Hf3ZrSe3STe4 [Cm], +0.8% uniaxial strain along [010] | LDA | theoretical band gap Eg: 0.00 eV
SrCeO3 [P3m1], +1.6% biaxial strain in the (0001) plane | PBE+D3 | theoretical band gap Eg: 1.82 eV
YScPb [I4/mmm], -1.5% biaxial strain in the (001) plane | GGA-PBE | theoretical band gap Eg: 0.00 eV
α-lithium metagallate | LDA | theoretical band gap Eg: 4.42 eV; vs measured: LiGaO2 (Pna21): band gap = 5.6 eV (powder, optical band gap)
PbTi2SnO6 [#155] | GGA-PBEsol | theoretical band gap Eg: 1.11 eV
ordered Sc0.5In0.25Ga0.25N [#65] | PBE0 | theoretical band gap Eg: 2.08 eV
ordered PbZr0.5Hf0.5O3 [#123], on the lattice of Pb2ZrTiO6 | AM05 | theoretical band gap Eg: 2.35 eV
La3YO6 [#6] | HSE06@PBE | theoretical band gap Eg: 5.58 eV
GaAlNAs [#156], +2.4% uniaxial strain along [11-20] | PW91 | theoretical band gap Eg: 0.00 eV
Sn3TeSSe4 [Cm], on the lattice of Pt3TeSSe4 | vdW-DF-cx | theoretical band gap Eg: 0.00 eV
La2Ni4Zn3Ge3 [#191], +2.4% biaxial strain in the (0001) plane | AM05 | theoretical band gap Eg: 0.00 eV
rutile-type silicon(IV) oxide, -1.5% uniaxial strain along [100] | HSE06@PBE | theoretical band gap Eg: 7.62 eV; vs measured: unstrained SiO2 (P42/mnm): optical gap = 8.75 eV (single crystal, 290 K, optical absorption threshold)
CaPb3I8, nanosheet | RPBE | theoretical band gap Eg: 2.87 eV
AuAlTeSe [P4/nmm] | WC | theoretical band gap Eg: 0.00 eV
ordered Sn0.125Ge0.875 [#156] | HSE03 | theoretical band gap Eg: 0.00 eV; vs measured: Sn0.125Ge0.875 (alloy, Fd-3m): band gap = 0.49 eV (film, 4 K, photoluminescence peak)
full-Heusler VCo2Si | GGA-PBEsol | theoretical band gap Eg: 0.00 eV